DFT results

cubic CdTe, (110) facet, 4.7 Å film by revPBE → E_vac − E_CBM 3.3 eV; vs observed: CdTe (F-43m): electron affinity = 4.28 eV
Cd₅SSe₂Te₂ (space group R3m, rhombohedral), (112̄0) facet, 8.9 Å film by PBE+D3 → E_vac − E_CBM 4.0 eV
AgInS2 (space group Pna21), (010) surface, 4.1 Å film by SCAN → E_vac − E_CBM 3.9 eV
Ga₃PAsSb (space group P3m1, trigonal), (112̄0) facet, 4.1 Å film by GGA-PBEsol → E_vac − E_CBM 3.8 eV